Simulation summary

Crystal	Space group	Case	Theory	Result	observed
AlOF	Pmmn	orbitals: Al F O	r²SCAN+D4	layer exfoliation energy 19.7 meV Å⁻²; Al s contribution to the monolayer valence band maximum 0.0 %; proportion of aluminum p states at the top of the valence band of a free-standing single layer 0.0 %; F s contribution to the monolayer valence band maximum 0.0 %; proportion of fluorine p states at the top of the valence band of a free-standing single layer 1 %; O s contribution to the monolayer valence band maximum 0.0 %	-
TaRbF6	Fm-3m	-	r²SCAN0	calculated E_gap 10.18 eV	-
Tl2HgSnTe4	I-42m	-	r²SCAN+rVV10	cell volume per atom 32.5 Å3/atom	volume = 31.54 Å³/atom (175 K, diffraction)
CuKF4	C2/c	-	r²SCAN+rVV10	formation energy per atom -2.23 eV/atom	-